Calculated properties

Within r2SCAN+rVV10, LuYAg$_{2}$Se$_{4}$ (Imma, no. 74) is found to have a volume of 23 Å³/atom.
cubic SrF$_{2}$ was studied in r2SCAN0, where its volume equals 16 Å³/atom. Experiment gives it a volume of 15.54 Å³/atom (diffraction).
Within r2SCAN+rVV10, BaBeO$_{2}$ (I4/mcm, no. 140) is found to have a volume of 15 Å³/atom.
RhTaO$_{4}$ (I4$_{1}$md, no. 109) was studied in r²SCAN, where its volume equals 11 Å³/atom.
CsAu3Se2 (P-3m1) was studied in r2SCAN+rVV10, where its volume equals 29 Å³/atom. Experiment gives it a volume of 29.64 Å³/atom (diffraction).
TaMnCo$_{2}$Sb$_{2}$ (I$\bar{4}$2d, no. 122) was studied in GGA-PBE, where its volume equals 17 Å³/atom.
Within r2SCAN+rVV10, CsLu$_{5}$Se$_{8}$ (C2/m, no. 12) is found to have a volume of 28 Å³/atom.
Pr$_{2}$Co$_{2}$Al (Immm, no. 71) was studied in GGA-PBE, where its volume equals 20 Å³/atom. Experiment gives it a volume of 20.26 Å³/atom (diffraction).
Ti$_{2}$SiO$_{6}$ (I4/mmm, no. 139) was studied in GGA-PBE, where its volume equals 9 Å³/atom.
Rb$_{2}$AgAuSe$_{2}$ (P2/m, no. 10) was studied in r²SCAN, where its volume equals 32 Å³/atom.
KCuH$_{4}$ (I4/mcm, no. 140) was studied in r²SCAN, where its volume equals 14 Å³/atom.
Within GGA-PBE, Na4SiO4 (P-1) is found to have a volume of 13 Å³/atom. As measured, it has a volume of 12.71 Å³/atom (diffraction).
Within r²SCAN, Rb$_{2}$LiTc$_{2}$O$_{8}$ (C2, no. 5) is found to have a volume of 17 Å³/atom.
CsCl-type ZrN was studied in r²SCAN, where its volume equals 11 Å³/atom. When ZrN (Fm-3m) is measured, the volume is 11.99 Å³/atom (diffraction).
Within r2SCAN+rVV10, Li5In2Te (P3m1) is found to have a volume of 21 Å³/atom.
Within r²SCAN, Al$_{2}$TeO$_{6}$ (R3, no. 146) is found to have a volume of 10 Å³/atom.
CmPdAl (P-62m) was studied in r²SCAN, where its volume equals 20 Å³/atom.
Within r²SCAN, MnZnSi$_{2}$As$_{4}$ (Pmc2$_{1}$, no. 26) is found to have a volume of 22 Å³/atom.
Ni$_{4}$CdIn (F$\bar{4}$3m, no. 216) was studied in r²SCAN, where its volume equals 13 Å³/atom.
Within r2SCAN+rVV10, Li$_{5}$GeN$_{3}$ (C2/m, no. 12) is found to have a volume of 9 Å³/atom.
MnPdCl$_{6}$ (P$\bar{3}$1c, no. 163) was studied in r2SCAN+U+rVV10, where its volume equals 23 Å³/atom.
Sr$_{3}$Re$_{2}$O$_{9}$ (R$\bar{3}$m, no. 166) was studied in GGA-PBE, where its volume equals 13 Å³/atom.
Ta2CN (R-3m) was studied in r²SCAN, where its volume equals 11 Å³/atom.
Within r2SCAN+rVV10, Ba$_{2}$PbCl$_{6}$ (P$\bar{6}$2m, no. 189) is found to have a volume of 27 Å³/atom.
Within r²SCAN, Ti2InB2 (P-6m2) is found to have a volume of 13 Å³/atom.
Within r²SCAN, H2Si3O6 (P43212) is found to have a volume of 11 Å³/atom.
Ti$_{4}$As$_{3}$ (I$\bar{4}$3d, no. 220) was studied in GGA-PBE, where its volume equals 16 Å³/atom.
half-Heusler ZrRuTe was studied in r²SCAN, where its volume equals 21 Å³/atom.
Within r²SCAN, Sr2Rh4H13 (F-43m) is found to have a volume of 9 Å³/atom.
Within r²SCAN, ScMn4Be8 (I4/mmm) is found to have a volume of 10 Å³/atom.
MgHfTe3 (Fddd) was studied in r2SCAN+rVV10, where its volume equals 30 Å³/atom.
GdZrAu$_{2}$Ga$_{2}$ (P$\bar{6}$m2, no. 187) was studied in r²SCAN, where its volume equals 20 Å³/atom.